{"formula": "demicheleite-(I) (BiSI)", "case": "-1.5% uniaxial strain along [010]", "xc": "PBE+D3(BJ)", "lattice parameter along the a axis [Å]": 8.478, "lattice parameter b [Å]": 4.096, "lattice parameter c [Å]": 10.29, "crystal density [g cm⁻³]": 6.843, "average nearest-neighbor distance ⟨dNN⟩ [Å]": 2.826, "minimum first-shell distance around I [Å]": 3.219, "experiment": "BiSI (Pnma): a = 8.516, b = 4.176, c = 10.264 Å (powder, 300 K, synchrotron XRD, on the paper's own axes); unstrained BiSI (Pnma): density = 6.87 g/cm³ (298 K, X-ray)"}
{"formula": "HfZr₃S₂Se₆", "sg": "Pm, no. 6", "xc": "PBE+D3(BJ)", "GH [GPa]": 26.78, "VRH Young's modulus [GPa]": 64.71}